Task: estimate the DFT (r2SCAN) result for Ag2MgGeSeTe3 (space group Cm) (remark: without LO-TO splitting).
Answer: highest Γ-point phonon frequency 260 1/cm

Task: estimate the PET-OMAD-S (machine-learned potential) result for MgPb2S2Se (space group I4/mmm).
Answer: arithmetic mean of the Voigt and Reuss shear moduli 16.71 GPa, E_VRH 45.28 GPa, elastic constant C11 87.22 GPa, elastic constant C12 51.73 GPa, elastic constant C13 19.90 GPa and elastic constant C33 110.4 GPa

Q: What does mBJ give for SnTiO3 (space group P2_1/m) (+2.4% biaxial strain parallel to (010), zero out-of-plane strain)?
A: The calculated band-gap energy is 2.38 eV.
In experiments on unstrained SnTiO3 (R-3), the band gap is 1.82 eV (powder, diffuse reflectance).

Q: What does LAK give for LaPd2Ga3 (space group P6/mmm)?
A: The atomic volume is 19.4 A^3/atom.
Experiment gives LaPd2Ga3 (P6/mmm) a volume of 18.29 Å³/atom (diffraction).

Q: What does SG4 give for Au2CuSn (space group R3m) (-0.5% isotropic strain within the (10-10) plane)?
A: The density of electronic states g(E) within roughly 0.2 eV on either side of the Fermi level is 0.347 states/eV per atom, the Fermi-surface average of vF is 9.632 10⁵ m/s, the strain-induced change in total energy is 0.443 meV atom⁻¹ and the mean in-plane stress (negative in compression) is -0.293 GPa.

Q: What does sX-LDA give for CuAlS2 (space group P-4m2) (at 3 GPa)?
A: The calculated band-gap energy is 2.88 eV.
Measurements on CuAlS2 (I-42d) at ambient pressure find a band gap of 3.49 eV (300 K, optical).

Task: estimate the DFT (PBEsol) result for SrCd3C4N8 (space group R-3m).
Answer: elastic-constant Debye temperature TD 308.8 K

Task: estimate the DFT (r2SCAN) result for HfRh (space group Pm-3m).
Answer: atomic volume 17.3 A^3/atom
Experiment gives it a volume of 16.80 Å³/atom (diffraction).

Q: What does SCAN+rVV10 give for GeSn2Se6 (space group C2/m) (remark: doubtful)?
A: The electron effective mass is 0.36 m₀.

Task: estimate the r2SCAN+SOC result for CaAu5 (space group P6/mmm).
Answer: density of electronic states g(E) within roughly 0.2 eV on either side of the Fermi level 0.314 states/eV per atom

Task: estimate the r2SCAN+SOC result for TaPd2 (space group Immm) (-2.25% uniaxial strain along [001], other dimensions held).
Answer: density of electronic states g(E) within roughly 0.2 eV on either side of the Fermi level 0.548 states/eV per atom, Fermi-surface average of vF 5.312 10⁵ m/s, strain-induced change in total energy 9.470 meV atom⁻¹ and uniaxial stress (tension positive) -9.073 GPa

Q: What does DFT (r2SCAN) give for BaCa2SiO5 (space group P-42m)?
A: The atomic volume is 15.2 A^3/atom.

Task: estimate the AM05 result for Sn2Ge5Si (space group P3m1) (+1.5% axial strain in the [0001] direction).
Answer: atomic volume 25.9 A^3/atom

Task: estimate the PET-OMat-S (machine-learned potential) result for zinc-blende CdSe (space group F-43m) (-2% biaxial strain in the (110) plane).
Answer: strain-induced change in total energy 5.424 meV atom⁻¹ and mean in-plane stress (negative in compression) -1.465 GPa

Task: estimate the DFT (PBEsol) result for CaF2 (space group Pnma).
Answer: bulk modulus B 78 GPa
In experiments on it, the bulk modulus is 74.5 GPa (PbCl2 type).

Task: estimate the PBEsol+U+D3 result for LuLiO2 (space group P6_3/mmc).
Answer: atomic volume 14.0 A^3/atom